As measured, SiC (F-43m) has a bulk modulus of 220 GPa (β). At the SevenNet-l3i5 (machine-learned potential) level, 3C-SiC (F-43m) shows a bulk modulus B of 196 GPa.
At the PBE+D3(BJ) level, ZrCl₄ (zirconium chloride) (No. 13) (-1.2% isotropic strain within the (001) plane) shows a maximum distance from Zr to its first-shell neighbors of 2.674 angstrom and an ε_zz (z normal to the (001) plane) of 0.650 %.
At the GFN1-xTB (tight binding) level, CGeSi₄ (No. 44) shows a Hill-averaged shear modulus G_H of 55.13 GPa and an E_VRH of 141.8 GPa.
At the DFT-PBEsol level, NaInTe2 (I4/mcm) (at 2 GPa) shows a hole conductivity effective mass (directional harmonic mean) of 0.420 m₀.
According to DFT-r2SCAN, RbZnMnF₆ (No. 74) has a maximum site-projected spin moment of 3.740 Bohr magnetons.
According to GFN1-xTB (tight binding), ordered Sn₀.₁₂₅Ge₀.₈₇₅ (No. 8) (1 GPa) has an electronic DOS in a window of about ±0.2 eV centered on the Fermi energy of 0.026 states/eV per atom.
At the PW91+U level, Ge2ZrSnO6 (I4mm) (at 6 GPa) shows a theoretical minimum direct band gap of 2.507 eV.
According to DFT-r2SCAN, ordered Zr₀.₂₅Ti₀.₇₅O₂ (No. 21) (+2.4% isotropic strain within the (010) plane) has a m_e* of 0.70 m₀.
At the DFT-PBEsol level, Na₂LiS₃ (No. 38) (-2% isotropic strain within the (001) plane) shows a m_e* of 0.31 m₀.
According to DFT-PBE, TaNbWC3 (P-6) has a volume of 11.8 Å³/atom.
At the DFT-PBEsol level, LiAlTi2O6 (P4/mmm) shows a ΔH_f of -2.52 eV per atom.
According to DFT-PBEsol, CoCuAl₄ (No. 123) has a ΔH_f of -0.23 eV per atom.
According to HSE06@PBE, Cd2HgS2Se (P3m1) (at 1.5 GPa) has a theoretical minimum direct band gap of 0.996 eV.
At the DFT (LDA) level, ordered Sn₀.₇₅Ge₀.₂₅O₂ (No. 3) (uniaxial [010] strain of +1%) shows a theoretical minimum direct band gap of 1.210 eV.
As measured, SrFeO3 (Pm-3m) has a saturation moment per atom of 0.7 μB (in a saturating field, 4 K, pulsed-field magnetization along [111]). At the DFT-PBEsol level, cubic perovskite strontium ferrate(IV) shows a net magnetization of 0.67 μB per atom.
At the PET-MAD-S 1.6 (machine-learned potential) level, Mg₂Cu₅ (No. 139) (+3% isotropic strain within the (001) plane) shows a strain energy E_s of 6.014 meV/atom and an average in-plane stress (tensile positive) of 2.491 GPa.
According to rSCAN, Sr₂PbTiO₆ (No. 123) (remark: doubtful: it includes the strain energy of another functional's geometry) has a ΔH_f of -2.63 eV per atom.
At the PET-OMat-S (machine-learned potential) level, PtFe₃SiS₂ (No. 166) (remark: doubtful: it relaxed to a cell whose proportions differ from the given one's by over 8%; without LO-TO splitting) shows a maximum zone-center phonon frequency (no LO-TO splitting) of 447 cm-1.
According to DFT-r2SCAN, ScPb₂SbO₆ (No. 123) has a volume of 13.4 Å³/atom.
According to DFT-r2SCAN, HfNbC₂ (No. 123) has a θ_D^el of 644.2 K.
When RuO4 (orthorhombic) at ambient pressure is measured, the density is 3.29 g/cm³ (294 K). According to r²SCAN+D3(BJ), cubic ruthenium tetraoxide (1 GPa) has an a of 8.200 angstrom, a mass density of 3.977 g/cm³, a mean nearest-neighbour distance of 1.688 angstrom, a minimum distance from O to its nearest neighbors of 1.688 angstrom, a maximum distance from O to its first-shell neighbors of 1.688 angstrom and a volumetric strain of -5.104 %.
At the GW (G0W0 from PBE) level, Bi₂O₂Se (bismuth oxyselenide) (No. 139) (uniaxial [001] strain of +1.5%) shows a theoretical energy band gap of 0.98 eV.
At the DFT (LDA) level, Hf₂TiGeO₈ (No. 10) (lattice parameters set to Hf₂SnGeO₈ values) shows a theoretical energy band gap of 1.95 eV.
According to MACE-MPA-0 (machine-learned potential), ZrVH3 (Cmcm) (remark: doubtful: it relaxed to a cell whose proportions differ from the given one's by over 8%) has a bulk modulus B of 141 GPa.